DFT results

Calculations on KNaTa2O6 in I4/mmm with r2SCAN yield a theoretical smallest valence-to-conduction band separation at the same k-point of 2.70 eV. With r2SCANh, we obtain for chromium(II) fluoride in Pbam, #55 a theoretical smallest valence-to-conduction band separation at the same k-point of 3.78 eV and a ρ of 3.72 g/cm³. As measured, CrF2 (P21/c) has a density of 3.79 g/cm³ (298 K). Calculations on Rb2PdBiAs in Ama2, #40 with HSE06 yield a theoretical smallest valence-to-conduction band separation at the same k-point of 1.63 eV. Calculations on arsenopyrite-type RuSbTe in P21/c, #14 with HSE06 yield a theoretical smallest valence-to-conduction band separation at the same k-point of 1.27 eV. Measurements on it find a band gap of 0.5 eV. Calculations on CsNdZnTe3 in Cmcm, #63 with PBE (remark: 4f levels left out) yield a theoretical smallest valence-to-conduction band separation at the same k-point of 1.37 eV. With PBE, we obtain for Cs2MnVBr6 in Fm-3m, #225 a theoretical smallest valence-to-conduction band separation at the same k-point of 0.68 eV. With r2SCAN+rVV10, we obtain for Eu3SnTeI6 in R3m, #160 a theoretical smallest valence-to-conduction band separation at the same k-point of 0.88 eV. Calculations on KGaGeS4 in Ama2, #40 with HSE06 yield a theoretical smallest valence-to-conduction band separation at the same k-point of 3.69 eV. With HSE06, we obtain for Ba3Tb2O5I2 in I4/mmm, #139 (remark: 4f levels left out) a theoretical smallest valence-to-conduction band separation at the same k-point of 4.84 eV. Calculations on Tl2HgSb2Te5 in R3m, #160 with HSE06 yield a theoretical smallest valence-to-conduction band separation at the same k-point of 0.62 eV. Calculations on KSi2BO6 in P1, #1 with HSE06 yield a theoretical smallest valence-to-conduction band separation at the same k-point of 6.49 eV. With HSE06, we obtain for rubidium germanium chloride in P21/m, #11 a theoretical smallest valence-to-conduction band separation at the same k-point of 4.63 eV. In experiments on RbGeCl3 (P21/m), the optical gap is 3.9 eV (powder, UV-visible absorption edge). With HSE06, we obtain for Pd2BrCl3 in P-1 a theoretical smallest valence-to-conduction band separation at the same k-point of 2.50 eV. Calculations on silica in Imma, #74 with HSE06 yield a theoretical smallest valence-to-conduction band separation at the same k-point of 7.17 eV, a ρ of 1.80 g/cm³ and an energy above the lowest-energy combination of other phases of 10 meV per atom. Experiment gives SiO2 (P42/mnm) an optical gap of 8.75 eV (single crystal, 290 K, optical absorption threshold). Experiment gives SiO2 (phase not stated) a density of 2.66 g/cm³ (specific gravity). Calculations on 3R-silver gallium oxide with HSE06 yield a theoretical smallest valence-to-conduction band separation at the same k-point of 3.42 eV. In experiments on AgGaO2 (β, Pna21), the band gap is 2.1 eV. Calculations on KNbWO6 in Pmn21, #31 with r2SCAN yield a theoretical smallest valence-to-conduction band separation at the same k-point of 1.91 eV. Calculations on zinc molybdate in P63mc, #186 with HSE06 yield a theoretical smallest valence-to-conduction band separation at the same k-point of 6.05 eV. Measurements on ZnMoO4 (wolframite, P2/c) find a band gap of 3.22 eV. With HSE06, we obtain for potassium tetrafluoroferrate(III) in Cmcm, #63 a theoretical smallest valence-to-conduction band separation at the same k-point of 4.96 eV, a ρ of 3.03 g/cm³ and an energy above the lowest-energy combination of other phases of -23 meV per atom. With r2SCAN, we obtain for LiMn2SbO6 in P312, #149 a theoretical smallest valence-to-conduction band separation at the same k-point of 1.04 eV. With HSE06, we obtain for Li2GeWO6 in C2, #5 a theoretical smallest valence-to-conduction band separation at the same k-point of 4.12 eV. With r2SCAN, we obtain for CaMnSi2O6 in C2, #5 a theoretical smallest valence-to-conduction band separation at the same k-point of 3.23 eV. With HSE06, we obtain for Rb2MgSbI in P4/nmm, #129 a theoretical smallest valence-to-conduction band separation at the same k-point of 1.54 eV. Calculations on NiCo3Fe2O8 in C2/m, #12 with r2SCAN yield a theoretical smallest valence-to-conduction band separation at the same k-point of 0.78 eV. Calculations on Tl4BaSnTe4 in R-3m, #166 with HSE06 yield a theoretical smallest valence-to-conduction band separation at the same k-point of 1.04 eV. Calculations on TlGd3O6 in C2/m, #12 with r2SCAN yield a theoretical smallest valence-to-conduction band separation at the same k-point of 2.41 eV. Calculations on mercury(II) bromide iodide in Cmc21, #36 with HSE06 yield a theoretical smallest valence-to-conduction band separation at the same k-point of 3.12 eV. As measured, HgIBr (alloy, Cmc21) has a band gap of 2.7 eV (approximate absorption edge from UV-vis diffuse reflectance). With HSE06, we obtain for TlAuS2 in C2/c, #15 a theoretical smallest valence-to-conduction band separation at the same k-point of 1.33 eV. Calculations on mercury ferrite in Fd-3m, #227 with r2SCAN+U yield a theoretical smallest valence-to-conduction band separation at the same k-point of 1.41 eV. Calculations on CsKPt3Se4 in Cmme, #67 with HSE06 yield a theoretical smallest valence-to-conduction band separation at the same k-point of 2.09 eV. Calculations on LiVN2 in P4/nmm, #129 with HSE06 yield a theoretical smallest valence-to-conduction band separation at the same k-point of 0.78 eV. Calculations on Bi3O3SF in Cmc21 with r2SCAN+rVV10 yield a theoretical smallest valence-to-conduction band separation at the same k-point of 2.02 eV. With LAK, we obtain for orthorhombic dicalcium silicide in Pnma, #62 a theoretical smallest valence-to-conduction band separation at the same k-point of 0.68 eV. When it is measured, the band gap is 0.9 eV (298 K, from conductivity slope or optical absorption edge, not stated which).